Computed values

GGA-PBE run on tetragonal CsPb₂Br₅ finished: unit-cell edge length a = 8.603 Å, unit-cell edge length c = 16.07 Å, volumetric mass density = 5.289 g cm⁻³, mean distance to the closest neighbouring atom = 3.072 Å [measured: a = 8.476, c = 15.197 Å (powder XRD)]
GGA-PBEsol run on La2AlGaS6 (P4/mmm) finished: cell volume per atom = 20.1 Å3/atom